{"formula": "cubic Cs2NaFeCl6", "case": "(110) facet, 7.3 Å film", "xc": "HISS", "valence band maximum below the vacuum level [eV]": 8.11}
{"formula": "BaRu2AsP", "sg": "I4mm", "case": "lead on the arsenic site, 1 in 5", "xc": "hybrid DFT (HSE06)", "electronic DOS in a window of about ±0.4 eV centered on the Fermi energy [states/eV per atom]": 0.266}
{"formula": "Sc2C", "sg": "P-3m1", "case": "niobium on the scandium site, 1 in 18", "xc": "vdW-DF-cx", "electronic DOS in a window of about ±0.4 eV centered on the Fermi energy [states/eV per atom]": 0.864}
{"formula": "Rh3Bi2Se2", "sg": "C2/m", "case": "P substituting for Se, 1 in 8", "xc": "DFT (PBEsol)", "substitution energy E_sub [eV]": 0.12}
{"formula": "VMo4", "sg": "R-3m", "case": "(0001) facet, 17.9 Å film", "xc": "DFT (r2SCAN)", "work function [eV]": 3.91}
{"formula": "Si8C5Ge3", "sg": "Cm", "xc": "hybrid DFT (HSE06)", "electronic DOS in a window of about ±0.4 eV centered on the Fermi energy [states/eV per atom]": 0.087}
{"formula": "CaMg2PAs", "sg": "P3m1", "case": "neutral Ca interstitial, 30-atom cell", "xc": "DD-RSH-CAM", "remark": "doubtful", "net spin magnetization integrated over the cell [μ_B]": 0.500, "maximum atom-resolved spin moment [μ_B]": 0.018}
{"formula": "VPd9Sn2", "sg": "P4/mmm", "case": "silicon on the tin site, 1 in 4", "xc": "DFT (r2SCAN)", "electronic DOS in a window of about ±0.4 eV centered on the Fermi energy [states/eV per atom]": 0.492, "spin polarization around the Fermi energy [%]": 33.41, "maximum atom-resolved spin moment [μ_B]": 1.654}
{"formula": "Li2ZnSnS4", "sg": "Pc", "case": "gold on the zinc site, 25% Au", "experimental value": "undoped Li2ZnSnS4 (Pc): band gap 2.87 eV (powder, diffuse reflectance)", "xc": "B1WC", "calculated largest gap near E_F [eV]": 1.693, "calculated energy gap between occupied and unoccupied states [eV]": 1.152, "net spin magnetization integrated over the cell [μ_B]": 1, "maximum atom-resolved spin moment [μ_B]": 0.299}
{"formula": "SbAsO3", "case": "neutral antimony vacancy in a sheet, 30-atom cell", "xc": "HISS", "remark": "doubtful", "electron affinity (EA) [eV]": 5.25}
{"formula": "GaSnTe", "sg": "R-3m", "case": "sheet, 1 layer", "xc": "rVV10", "E_f [eV/atom]": -0.10}
{"formula": "TaNb6C3N4", "sg": "Cm", "xc": "vdW-DF", "electronic DOS in a window of about ±0.4 eV centered on the Fermi energy [states/eV per atom]": 0.481}
{"formula": "ScOBr", "case": "neutral bromine vacancy in a sheet, 24-atom cell", "xc": "HSE12", "electron affinity (EA) [eV]": 3.04}
{"formula": "ordered In0.2Al0.8P0.2Sb0.8", "sg": "I-4", "case": "(100) facet, 4.8 Å film", "xc": "HSE12", "remark": "doubtful", "calculated E_g [eV]": 0.22}
{"formula": "Zr3Se2Te4", "sg": "P-3m1", "case": "neutral zirconium vacancy (next to 6 Te), 36-atom cell", "xc": "DFT-LDA", "electronic DOS in a window of about ±0.4 eV centered on the Fermi energy [states/eV per atom]": 0.422}
{"formula": "Ba2CaSeO6", "sg": "Fm-3m", "case": "antimony on the calcium site, 1 in 4", "xc": "DFT (r2SCAN)", "cell parameter a [Å]": 8.267, "⟨d_NN⟩ (dopant site, 6-fold coordination) [Å]": 2.207, "ΔV/V (per-atom volumes) [%]": 2.352}
{"formula": "NbMo3S4Se4", "sg": "P-6m2", "xc": "HSEsol", "electronic DOS in a window of about ±0.4 eV centered on the Fermi energy [states/eV per atom]": 0.177}
{"formula": "half-Heusler TiIrAs", "sg": "F-43m", "case": "(110) facet, 10.4 Å film", "xc": "MACE-MPA-0 (machine-learned potential)", "surface energy γ [J/m²]": 1.64}
{"formula": "LaHfNO2", "sg": "I212121", "case": "neutral lanthanum vacancy, 30-atom cell, from the pure elements", "xc": "DFT (PBEsol)", "defect formation energy [eV]": 9.33}
{"formula": "MoCu5", "sg": "P4/mmm", "case": "(110) facet, 7.2 Å film", "xc": "hybrid DFT (HSE06)", "electronic DOS in a window of about ±0.2 eV centered on the Fermi energy [states/eV per atom]": 0.348}
{"formula": "AsSeCl", "sg": "C2/m", "case": "atomically thin sheet, 3 layers", "xc": "rVV10", "electron affinity (EA) [eV]": 5.04}
{"formula": "CuMnSeTe", "sg": "Cm", "xc": "DFT (PBEsol)", "cell parameter a [Å]": 6.965, "unit cell dimension b [Å]": 4.073, "c [Å]": 7.035}
{"formula": "ZrTaC2", "sg": "P3m1", "case": "neutral zirconium vacancy (site 2 of 3), 36-atom cell, from the pure elements", "xc": "BEEF-vdW", "remark": "doubtful: it includes the strain energy of another functional's geometry", "defect formation energy [eV]": 7.26}
{"formula": "RaBe2P2", "sg": "I4/mmm", "case": "(100) facet, 9.4 Å film", "xc": "BEEF-vdW", "remark": "doubtful: it includes the strain energy of another functional's geometry", "surface energy γ [J/m²]": 0.88}
{"formula": "ScAgP2Se6", "sg": "P-31c", "case": "atomically thin sheet, 4 layers", "xc": "HISS", "remark": "doubtful: the cell may not be fully relaxed", "calculated E_g^dir [eV]": 3.022}
{"formula": "SrRh2As2", "sg": "I4/mmm", "case": "(101) surface, 7.6 Å film", "xc": "DFT (PBEsol)", "electronic DOS in a window of about ±0.2 eV centered on the Fermi energy [states/eV per atom]": 0.339}
{"formula": "Y2CuS2Te2O14", "sg": "P-1", "xc": "hybrid DFT (HSE06)", "calculated E_g [eV]": 4.08}
{"formula": "hexagonal La2O3", "sg": "P-3m1", "case": "(10-11) surface, 5.9 Å film", "xc": "DFT (PBEsol)", "valence band maximum below the vacuum level [eV]": 3.06}
{"formula": "ordered BeSnP0.5As1.5", "sg": "C2", "case": "lead on the tin site, 6.25% Pb", "xc": "hybrid DFT (HSE06)", "cell parameter a [Å]": 12.46, "unit cell dimension b [Å]": 5.554, "c [Å]": 5.553, "⟨d_NN⟩ (dopant site, 4-fold coordination) [Å]": 2.655, "ΔV/V (per-atom volumes) [%]": 0.274}
{"formula": "YScAs", "sg": "P4/nmm", "case": "(100) facet, 4.1 Å film", "xc": "DFT (r2SCAN)", "electronic DOS in a window of about ±0.2 eV centered on the Fermi energy [states/eV per atom]": 1.311}
{"formula": "Nb3N", "sg": "Pnma", "case": "(100) surface, 5.5 Å film", "xc": "DFT (PBEsol)", "surface energy γ [J/m²]": 2.47}
{"formula": "Mg7Au", "sg": "Fm-3m", "case": "lithium on the magnesium site (next to 12 Mg), 1 in 56", "xc": "DFT (r2SCAN)", "remark": "doubtful", "electronic DOS in a window of about ±0.4 eV centered on the Fermi energy [states/eV per atom]": 0.448}